Computed values

a learned potential, on a structure that the potential relaxed and DFT didn't predicts that Sm3Al3V2O12 (Ia-3d) has a volume of the MLFF-optimized structure without DFT optimization of 11.60 Å3/atom, a MLIP formation energy (MLIP-relaxed structure, no DFT relaxation) of -3.428 eV per atom and a MLP-predicted formation energy with respect to competing phases for a structure relaxed by the MLP only, without DFT of 2 meV/atom.

r²SCAN predicts that the (10-14) facet of rhombohedral Ba2TaSbO6 (R3) has a γ_surf of 0.36 J/m2.

HSE06, as a correction to r2SCAN+rVV10 gives the (11-2) surface of BiO(AsO4) (C2/c) an IP (HSE06) of 8.59 eV and an E_vac − E_CBM (HSE06, most stable face) of 6.20 eV.

r²SCAN gives π-YBO3 a ρ of 4.50 g/cm³, an energy relative to competing phases of -83 meV/atom and an atomisation energy per atom of 7.14 eV per atom.

r²SCAN predicts that NaTa9Bi2 (P4/mmm) has a formation energy from the elements of -0.03 eV per atom.

r²SCAN predicts that Sm2Ge2O7 (P41212) has a volume of 13.8 Å3/atom.

r²SCAN gives CaO a volume of 13.8 Å3/atom. As measured, it has a volume of 13.92 Å³/atom (300 K, diffraction).

r²SCAN predicts that orthorhombic CsCdAl2P3 (Ama2) has a ρ of 3.82 g/cm³, an energy relative to competing phases of 19 meV/atom and an atomisation energy per atom of 3.34 eV per atom.

r²SCAN gives monoclinic Na2ZnNiO4 (P2/c) a bulk elastic modulus of 130 GPa.

HSE06 gives tetragonal LaLu3Pa4O16 (P-4m2) a volume of 12.8 Å3/atom.

HSE06 (on a learned potential's structures, which DFT didn't relax again where its forces were small, with any size correction from that potential's own relaxations, and in HSE06's lattice) gives rhombohedral FeIn2CrO6 (R3) (remark: here with no correction for the supercell's size) a lowest barrier to long-range interstitial Cu migration with the HSE06 hybrid functional of 0.81 eV.

PBEsol gives tetragonal Ac2RuRhGe2 (P-4m2) a magnetic moment per atom of 0.00 μB per atom.

the study of adsorption in HSE06 (starting from r2SCAN's structures) predicts that the (001) surface of Y2PbSnGe2 (Pmmn) has an oxygen adsorption energy calculated with the HSE06 hybrid functional of 0.67 eV.

r²SCAN predicts that the (210) facet of orthorhombic MnCoP (Pnma) (slab: large) has a C adsorption energy (r2SCAN) of 3.56 eV, an O adsorption energy (r2SCAN) of -0.32 eV and a carbon adsorption energy minus oxygen adsorption energy with the r2SCAN meta-GGA functional of 3.88 eV.

r2SCAN+rVV10 predicts that a neutral Ag-site vacancy in orthorhombic Li2AgSb (Cmcm) (under silver-rich conditions) has an E_form of 0.64 eV.

the study of a defect in DD-RSH-CAM (with r2SCAN's lattice and size correction) predicts that N incorporated on the O sublattice in chrysoberyl (BeAl2O4) has a DD-RSH-CAM donor transition level below the conduction band minimum of 7.28 eV, an EA − E_VBM of the defect (DD-RSH-CAM) of 4.33 eV and a min(ET − EV, EC − ET) for the deepest defect level in DD-RSH-CAM of 4.33 eV.

r²SCAN predicts that the (001) facet of triclinic CuP15 (P-1) has a γ_surf of 0.04 J/m2.

r2SCAN+rVV10 gives the (0001) facet of rhombohedral Si3Te4 (R-3m) a work function Φ of 4.59 eV.

the study of doping limits (r2SCAN, against HSE06's band edges) predicts that tetragonal Mg7Cu8CdP8 (P-4m2) has a CBM energy minus n-type Fermi-level pinning energy of 1.06 eV and an E_pin(p-type) − E_VBM of 0.30 eV.

r²SCAN predicts that monoclinic Co2SbTe2Se (P21/c) has a formation energy from the elements of -0.20 eV per atom.

r²SCAN predicts that trigonal CoPd (P-3m1) has a ρ of 10.49 g/cm³, an energy relative to competing phases of 52 meV/atom, an atomisation energy per atom of 4.38 eV per atom and a total density of states (TDOS) at EF of 0.73 per eV per atom.

r2SCAN+rVV10 predicts that rhombohedral K2NaY5Bi4Se2 (R-3m) has a magnetic moment per atom of 0.00 μB per atom.

r²SCAN predicts that monoclinic YSc2Mg12Si (P21/m) has a shear modulus of 20 GPa and an E of 52 GPa.

HSE06 gives tetragonal LiGeIrO4 (P4122) a volume of 10.6 Å3/atom.